compound; symmetry; theory; remark; cell volume per atom [Å³/atom]; experiment
C40 niobium disilicide; -; rev-vdW-DF2; -; 14.7; volume 14.60 Å³/atom (diffraction)
tetragonal perovskite barium titanate; -; DFT-r2SCAN; -; 13.0; volume 12.85 Å³/atom (diffraction)
chalcopyrite silver aluminum sulfide; I-42d; OFR2; -; 20.9; volume 20.80 Å³/atom (diffraction)
C15b ZrNi5; -; rev-vdW-DF2; -; 12.3; -
monoclinic manganese phosphorus trisulfide; C2/m; B3LYP; it relaxed far from the starting structure; 35.9; -
hexagonal Ti5Ge3; P63/mcm; DFT-PBE; -; 16.2; volume 16.06 Å³/atom (diffraction)
ScAlO3 perovskite; Pnma; B3LYP; -; 9.4; volume 9.30 Å³/atom (293 K, diffraction)
β-uranium trioxide; P21; revTPSS; -; 15.5; UO3 (Pm-3m): volume 18.06 Å³/atom (diffraction)
monoclinic violet tungsten oxide; P2/m; rVV10; -; 13.7; volume 13.16 Å³/atom (diffraction)
orthorhombic Ba2YInSe5; Cmc21; vdW-DF3-opt2; -; 29.4; volume 29.37 Å³/atom (153 K, diffraction)
rhombohedral potassium iodate; R3m; DFT-PBE; -; 19.1; KIO3 (P1): volume 17.76 Å³/atom (diffraction)
orthorhombic bismuth niobate; Pnna; r2SCAN+D4; -; 13.8; volume 13.83 Å³/atom (diffraction)
schreibersite (triiron phosphide); -; PBE+D3; -; 10.8; -
cubic calcium fluoride; Fm-3m; MS2; -; 13.5; volume 13.59 Å³/atom (298 K, diffraction)
cubic tungsten; Im-3m; HSE06+D3; -; 15.3; volume 15.85 Å³/atom (298 K, diffraction)
cubic strontium fluoride; -; vdW-DF2; -; 17.2; volume 15.54 Å³/atom (diffraction)